PET-OMat-S (machine-learned potential) run on Pt4NiPd3Si4 [I-42m] finished: average volume per atom = 14.4 Å³/atom
PET-OMAD-S (machine-learned potential) run on ordered Ge0.5Si0.5O2 [Cmmm], external pressure of 8 GPa finished: average volume per atom = 8.4 Å³/atom
SCAN+rVV10 run on D019 Fe3Sn [P63/mmc], +2.4% biaxial strain in the (0001) plane finished: average volume per atom = 14.3 Å³/atom [experimental value: unstrained Fe3Sn (P63/mmc): volume = 13.98 Å³/atom (diffraction)]
r2SCAN+D3(BJ) run on Bi2OSeCl2 [Cm] finished: average volume per atom = 24.8 Å³/atom
PET-OMat-S (machine-learned potential) run on LuAl [Pm-3m] finished: average volume per atom = 21.8 Å³/atom
PBEsol run on AuAl [P4/nmm] finished: average volume per atom = 16.5 Å³/atom
r²SCAN run on In2STe2 [Cc] finished: average volume per atom = 34.4 Å³/atom
r²SCAN run on LuTiGe4 [Amm2] finished: average volume per atom = 18.0 Å³/atom
PBEsol run on ZrCoBi [F-43m], +2% uniaxial strain along [110] finished: average volume per atom = 19.5 Å³/atom
LDA run on Al3N2Sb [P3m1] finished: average volume per atom = 14.8 Å³/atom
HSE12s run on SrCa3Ge4 [Cm] finished: average volume per atom = 26.0 Å³/atom
r²SCAN run on As2O3 [Fdd2] finished: average volume per atom = 18.6 Å³/atom [experimental value: As2O3 (P21/c): volume = 15.41 Å³/atom (diffraction)]